First-principles data

Compound & Space group & Case & Theory & Remark & Result & measured \\
\hline
rhombohedral In$_2$Al$_3$N$_5$ & R$\bar{3}$m & ε$_{biax}$ = +2.4% in the (0001) plane, all other strains zero & LDA & - & hole mass (harmonic mean over directions) 0.775 m_e & - \\
CaHI (calcium hydride iodide) & - & two-dimensional crystal & PBE & - & hole mass (harmonic mean over directions) 0.633 m_e & - \\
cubic Pb$_2$TiSnO$_6$ & Fm$\bar{3}$m & - & PBE & - & theoretical smallest direct gap 2.525 eV & - \\
gamma-CuTi-type TiAg & - & under an applied pressure of 3 GPa & PBEsol & - & volume 16.2 Å³/atom & TiAg (P4/mmm) at ambient pressure: volume 17.17 Å³/atom (diffraction) \\
orthorhombic AlB$_5$As$_6$ & Amm2 & under an applied pressure of 1 GPa & PBE+D3(BJ) & doubtful & density of states within about 0.4 eV of the Fermi level 0.084 states/eV per atom & - \\
H4MgZnO4 & C2/m & - & PBE+D3(BJ) & - & volume 8.0 Å³/atom & - \\
cubic calcium titanate & Pm$\bar{3}$m & - & GW (G₀W₀@PBE) & - & theoretical smallest direct gap 3.887 eV & CaTiO3 (orthorhombic perovskite, Pnma): smallest direct gap 3.5 eV (Gamma-Gamma, approximate) \\
rocksalt zirconium nitride & - & - & PBE & - & density 7.197 g/cm³; mean distance to the nearest neighbour 2.298 Å; lattice constant a 4.596 Å; mean distance from the Zr site to its 6 nearest neighbours 2.298 Å & density 7.35 g/cm³ (theoretical full density), a = 4.578 Å \\
MgZnSe2 & Cm & - & PBEsol & - & electron effective mass 0.14 m_e & - \\
cubic Ba$_2$TiSnO$_6$ & Fm$\bar{3}$m & - & PBE & - & theoretical smallest direct gap 2.720 eV & - \\
Cs4F2ICl & P4/mnc & - & SevenNet-l3i5 (machine-learned potential) & - & bulk modulus 11 GPa & - \\
ScNbO4 & P-4m2 & at 10 GPa & PET-OMat-S (machine-learned potential) & - & volume 10.4 Å³/atom & - \\